Simulation summary

In2AsSb [R-3m, rhombohedral], +1% biaxial strain in the (10-10) plane by DFT-PBE => V/N 26.7 Å3/atom
VCo2NiSi2 [Pmc2_1, orthorhombic] by SevenNet-0 (machine-learned potential) => V/N 11.7 Å3/atom
CuGaW2O8 [P2] by PET-OMat-S (machine-learned potential) => V/N 11.2 Å3/atom
Sr3CaF8 [Pm-3m, cubic] by DFT-PBE => V/N 16.0 Å3/atom
wurtzite BeTe by DFT (LDA) => V/N 21.5 Å3/atom
In2GaAs3 [Cc, monoclinic] by DFT-PBE => V/N 27.6 Å3/atom
2H-SnS2, -2.4% biaxial strain in the (0001) plane by DFT (LDA) => V/N 21.2 Å3/atom
rock-salt SnS [Fm-3m] by vdW-DF2 => V/N 28.3 Å3/atom [expt.: volume 24.39 Å³/atom (diffraction)]